* TmFeO3 [Pnma]: DFT-HSE06 optical dielectric constant 4.93
* rock-salt KBr [Fm-3m]: HSE06+D3 optical dielectric constant 2.48; vs experiment: electronic permittivity 2.36 (298 K)
* europium hexaboride [Pm-3m, #221]: vdW-DF-cx enthalpy of formation -0.50 eV atom⁻¹
* AgIO3 [Pca21]: PBE0 cell volume per atom 16.4 Å3/atom; vs experiment: volume 15.94 Å³/atom (diffraction)
* cesium silver antimony chloride double perovskite [Fm-3m, #225]: PBE0 enthalpy of formation -1.40 eV atom⁻¹
* lacunar spinel GaV4Se8 [F-43m]: revTPSS cell volume per atom 20.0 Å3/atom; vs experiment: volume 20.02 Å³/atom (diffraction)
* ferroelectric sodium nitrite: r²SCAN+D3 second-order elastic constant C<sub>33</sub> 77.5 GPa, second-order elastic constant C<sub>44</sub> 16.0 GPa, second-order elastic constant C<sub>66</sub> 9.5 GPa
* paraelectric CDP: DFT-r2SCAN unit-cell edge length a 4.916 angstrom, cell length b 6.296 angstrom, lattice parameter c 7.907 angstrom, lattice angle β 108.39 deg; vs experiment: a = 7.912, b = 6.383, c = 4.88 Å (X-ray diffraction, on the paper's own axes)
* LBO (lithium triborate), using the r²SCAN-relaxed structure: PBE0 theoretical band-gap energy 9.11 eV; vs experiment: band gap 7.78 eV (298 K, direct)
* Gd1 Pd1 [Cmcm, #63]: B3LYP unit-cell edge length a 3.804 angstrom, cell length b 10.759 angstrom, lattice parameter c 4.687 angstrom; vs experiment: a = 3.736, b = 10.55, c = 4.548 Å (diffraction, on the paper's own axes)
* double perovskite barium nickel tungstate: HSE06+D3 unit-cell edge length a 7.990 angstrom; vs experiment: a = 8.064 Å (diffraction)
* barium magnesium fluoride [Cmc2<sub>1</sub>, #36]: optB86b-vdW bulk modulus B<sub>0</sub> 59 GPa; vs experiment: bulk modulus 60.65 GPa (orthorhombic, 293 K, adiabatic, Hill average of single-crystal constants, ultrasonic pulse)